DFT results

rhombohedral Zr<sub>4</sub>C<sub>3</sub>N(11-20) (R-3m) (thickness t = 6.6 Å) was studied in PBE, where its vacuum work function equals 3.03 eV.

Within PBEsol, orthorhombic La<sub>3</sub>Sc(100) (Imm2) (thickness t = 7.2 Å) is found to have a vacuum work function of 2.85 eV.

Within PBEsol, FeSi-type rhodium germanide(001) (thickness t = 4.8 Å) is found to have a vacuum work function of 4.58 eV.

Within r2SCAN, orthorhombic TaWN<sub>2</sub>(100) (Imm2) (thickness t = 5.8 Å) is found to have a vacuum work function of 4.62 eV.

Experimentally, NbSe2 (P63/mmc) has a work function of 5.9 eV. Within PBE+D3(BJ), a sheet of 4H-NbSe2 (P-6m2) (5 layers) is found to have a vacuum work function of 5.59 eV.

B19′ NiTi(010) (thickness t = 6.0 Å) was studied in PBEsol, where its vacuum work function equals 4.28 eV.

The (100) surface of CoNiCu (I4mm) (4.9 Å film) was studied in PBEsol, where its vacuum work function equals 4.49 eV.

Within PBEsol, tetragonal ditungsten boride(101) (I4/mcm) (thickness t = 9.1 Å) is found to have a vacuum work function of 4.46 eV.

orthorhombic Ca<sub>2</sub>Ag<sub>7</sub>(001) (Cmcm) (thickness t = 21.4 Å) was studied in SCAN, where its vacuum work function equals 4.01 eV.

Within PBEsol, the (100) surface of AuCuAl4 (I422) (12.3 Å film) is found to have a vacuum work function of 4.37 eV.

A 2D sheet of trigonal hafnium ditelluride (P-3m1) (3L) was studied in RPBE, where its vacuum work function equals 4.65 eV.

Within PBEsol, a 2D sheet of HfSn<sub>3</sub>Te<sub>8</sub> is found to have a vacuum work function of 5.08 eV.

orthorhombic PtAgCuZn(110) (Pmm2) (thickness t = 4.5 Å) was studied in r2SCAN (remark: doubtful: the k-mesh, or the interpolation on it, may be too coarse), where its vacuum work function equals 4.82 eV.

Within PBE+D4, a 2D sheet of rhombohedral Hg<sub>2</sub>PBr (R3m) (2L) (remark: doubtful) is found to have a vacuum work function of 3.79 eV.

A 2D sheet of tetragonal CuSnO<sub>2</sub> (P4mm) (number of layers: 1) was studied in r²SCAN+SOC (remark: doubtful), where its vacuum work function equals 5.06 eV.

A (0001) film of Bi (about 8 Å thick, with In for the outermost Bi) was studied in PBE+SOC, where its vacuum work function equals 3.63 eV.

Within PBEsol, trigonal Au<sub>2</sub>Ag(11-20) (P-3m1) (thickness t = 4.3 Å) is found to have a vacuum work function of 4.93 eV.

In the lab, WSi2 (I4/mmm) shows a work function of 4.7 eV (approximate mid-value of reported values). alpha-tungsten disilicide(110) (thickness t = 6.8 Å) was studied in PBEsol, where its vacuum work function equals 4.43 eV.

Within PBEsol, the (11-20) surface of HfZrC2 (R-3m) (4.9 Å film) is found to have a vacuum work function of 3.60 eV.

When Ge (Fd-3m) is measured, the work function is 4.83 eV (contact potential difference). hexagonal close-packed germanium(0001) (thickness t = 5.0 Å) was studied in PBEsol, where its vacuum work function equals 4.10 eV.

tetragonal RuPd<sub>2</sub>NiGe<sub>2</sub>(001) (P-4m2) (thickness t = 6.4 Å) was studied in r2SCAN, where its vacuum work function equals 4.71 eV.

Within PBE, the (11-20) face of breithauptite (nickel antimonide) (P6<sub>3</sub>/mmc) (thickness t = 5.9 Å) is found to have a vacuum work function of 4.41 eV.

Within PBEsol, the (100) surface of FeVSi2 (P21) (13.7 Å film) (remark: doubtful) is found to have a vacuum work function of 3.79 eV.

Within PBE, tetragonal TaRu<sub>2</sub>Al(110) (P4/mmm) (thickness t = 8.7 Å) is found to have a vacuum work function of 4.64 eV.

Within PBEsol, the (11-20) surface of Hf2CH (R-3m) (4.9 Å film) is found to have a vacuum work function of 3.45 eV.

Within r2SCAN, tetragonal MnFeCo(100) (I4mm) (thickness t = 5.6 Å) is found to have a vacuum work function of 3.88 eV.

Within PBE, tetragonal HfZrN<sub>2</sub>(110) (P4/mmm) (thickness t = 9.1 Å) is found to have a vacuum work function of 2.23 eV.

Experimentally, TiN (Fm-3m) has a work function of 4.6 eV. rocksalt titanium nitride(001) (Fm-3m) (thickness t = 12.6 Å) was studied in PBEsol, where its vacuum work function equals 2.96 eV.

D022-TiGa<sub>3</sub>(100) (I4/mmm) (thickness t = 5.7 Å) was studied in PBE, where its vacuum work function equals 4.30 eV.

The (010) surface of TiVO4 (Cmmm) (13.0 Å film) was studied in PBEsol, where its vacuum work function equals 5.31 eV.

Heusler LiAg<sub>2</sub>Sn(110) (thickness t = 4.6 Å) was studied in PBE+D2, where its vacuum work function equals 3.87 eV.

Within PBE, a (111) film of NiSi2 (about 9 Å thick, with Cu for the outermost Si) is found to have a vacuum work function of 4.21 eV.